DFT results

ordered W0.5Mo0.5Te2 in P-6m2 by DFT (PBE) (remark: doubtful) => hole mass (harmonic mean over directions) 0.530 m_e
SnZrHf2S8 in I-42m by DFT (PBE) => volume 21.0 Å³ per atom
In5PAs2Sb2 in R3m, (0001) plane strained biaxially by +1% by MACE-MPA-0 (machine-learned potential) => volume 31.9 Å³ per atom
disilicon dinitride oxide (Si2N2O) in Cmc21 by DFT (r2SCAN) (remark: without LO-TO splitting) => top optical phonon 1082 cm⁻¹
InRhLi2O4 in P-3m1 by MACE-MPA-0 (machine-learned potential) => energy of formation -1.47 eV per atom
Cd4SSeTe2 in P3m1 by DFT-LDA (remark: doubtful: it includes the strain energy of another functional's geometry) => energy of formation -0.43 eV per atom
PbMo6S8 Chevrel phase by PET-OMat-S (machine-learned potential) => volume 19.3 Å³ per atom [measured: volume 18.63 Å³/atom (diffraction)]
tantalum pentoxide (Ta2O5) in Cm, applied [100]–[010] shear of +4.5% by DFT (r2SCAN) => mean electron mass 2.27 electron masses
MnP-type platinum monogermanide in Pnma, (001) plane strained biaxially by +1.6% by DFT (PBEsol) => volume 16.4 Å³ per atom [measured: unstrained PtGe (Pnma): volume 16.08 Å³/atom (diffraction)]
CrCsP2Se7 in C2, ε_[100] = +1%, uniaxial by DFT (r2SCAN) => net moment 0.27 μB per atom
Al2In2AsSb3 in Imm2, at 0.5 gigapascals by DFT (r2SCAN) => density of states within about 0.2 eV of the Fermi level 0.442 states/eV per atom
cubic silver oxide in Pn-3m by PET-OMat-S (machine-learned potential) => elastic constant C11 69.49 GPa, elastic constant C12 74.29 GPa, elastic constant C44 3.35 GPa
CoAl in P63/mmc, no spin by DFT (PBEsol) => density of states within about 0.4 eV of the Fermi level 0.991 states/eV per atom, energy relative to the ferromagnetic start 8.06 meV per Co atom
AlBAsSb in R3m, (0001)-plane biaxial strain: +1.5%, cell clamped out of plane by DFT (r2SCAN) => theoretical band gap 0.00 eV
CoMn3Si4 in R3 by vdW-DF-cx => net moment 0.18 μB per atom
TlSr in Pm-3m by DFT (r2SCAN) (remark: doubtful) => density 7.198 g/cm³, mean distance to the nearest neighbour 3.524 Å, mean distance from the Tl site to its 8 nearest neighbours 3.524 Å
GaBP2 in P3m1 by DFT (PBE) => volume 16.0 Å³ per atom
quartz (silica) in P3221 by PBE+D3 => theoretical band gap 5.89 eV [measured: band gap 9.0 eV (quartz, approximate)]
AlInAsSb in Pm, ε_[100] = +1.5%, uniaxial by DFT (r2SCAN) => volume 29.0 Å³ per atom
CoRhLu in Imma, (001) plane strained biaxially by +3% by DFT (PBEsol) => lattice constant a 5.019 Å, lattice constant b 5.417 Å, lattice constant c 6.948 Å, density 11.84 g/cm³, mean distance to the nearest neighbour 2.633 Å, shortest distance from Rh to its first shell of neighbours 2.535 Å
Pt3S2Se4 in Cm, ε_[001] = +2%, uniaxial by GFN1-xTB (tight binding) (remark: doubtful: it relaxed to a cell whose proportions differ from the given one's by over 8%) => volume 19.1 Å³ per atom
ordered W0.75Mo0.25O3 in P4, (001) plane strained biaxially by -3% by DFT (PBE) => theoretical smallest direct gap 1.053 eV
ZnNi2Ge in Fm-3m, at 3 gigapascals by DFT (PBEsol) => density of states within about 0.2 eV of the Fermi level 0.455 states/eV per atom, mean Fermi velocity 6.617 10⁵ m/s
TaTi3Si8 in Cm by PET-MAD-S 1.6 (machine-learned potential) => energy of formation -0.50 eV per atom
AlInCdO4 in Imma, (001) plane strained biaxially by +4.5% by optB86b-vdW => mean electron mass 0.20 electron masses
RuCoNi2 in F-43m by DFT-LDA => net moment 0.82 μB per atom
SnWO5 in Pmc21 by DFT (PBEsol) (remark: doubtful) => shortest distance from O to its first shell of neighbours 1.752 Å
ordered Al0.75In0.25P in P-43m by DFT (PBEsol) => energy of formation -0.47 eV per atom
NbTaScLuO8 in P2, (010) plane strained biaxially by +1.5% by DFT (PBEsol) => mean electron mass 3.48 electron masses
TaVO4 in Cmmm, (100) plane strained biaxially by -1% by DFT (PBE) => volume 11.1 Å³ per atom
niobium pentoxide (Nb2O5) in I4/mmm by AM05 => volume 18.9 Å³ per atom [measured: Nb2O5 (C2/c): volume 11.91 Å³/atom (diffraction)]
Al2Nb3TiC2 in P-3m1, (0001) plane strained biaxially by -1% by DFT (PBE) => lattice constant a 3.064 Å, lattice constant c 28.05 Å, density 5.893 g/cm³, mean distance to the nearest neighbour 2.333 Å, shortest distance from Ti to its first shell of neighbours 2.107 Å, longest distance from Ti to its first shell of neighbours 2.107 Å